At the rev-vdW-DF2 level, GaAl₂BN₄ in Pmm2 (external pressure of 8 GPa) shows a distance from B to its farthest first-shell neighbor of 1.465 Å and a relative volume variation of -15.65 %. According to PBE+D4, BaAgAs in P63/mmc (+1.5% uniaxial strain along [0001]) has an E(ε) − E(0) of 1.193 meV per atom and a uniaxial stress (tension positive) of 0.884 GPa. At the PBE level, lithium tantalate (LiTaO₃) in Cmcm shows a calculated band gap of 3.7 eV. Measurements on LiTaO3 (R3c) find a band gap of 4.7 eV. At the r2SCAN+rVV10 level, SnMgSe₂ in P4mm (external pressure of 3 GPa) shows an electronic density of states near the Fermi level (within about 0.2 eV) of 0.131 states/eV per atom. At the r2SCAN level, rock-salt ZnO in Fm-3m (remark: without LO-TO splitting) shows a maximum zone-center phonon frequency (no LO-TO splitting) of 229 cm⁻¹. Experimentally, ZnO (P63mc) has a highest zone-centre phonon of 551.7 cm⁻¹ (single crystal, 10 K, inelastic neutron scattering). According to PET-OMAD-S (machine-learned potential), InGa2Bi3 in P3m1 has a GH of 14.96 GPa, an isotropic Young's modulus in the Voigt–Reuss–Hill (VRH) scheme of 39.60 GPa, a C11 of 59.87 GPa, a C12 of 27.51 GPa, a C13 of 23.70 GPa and a C33 of 68.27 GPa. At the r2SCAN level, In₃GaTe₄ in I422 (+3% biaxial (001) strain at constant perpendicular cell length) shows an E(ε) − E(0) of 8.027 meV per atom and an average of the two in-plane principal stresses (tension taken as positive) of 1.272 GPa. According to PBE, GaScO3 in R3c (+1.6% uniaxial strain along [11-20], other dimensions held) (remark: doubtful) has a hole effective mass (harmonic mean over directions) of 2.063 m₀.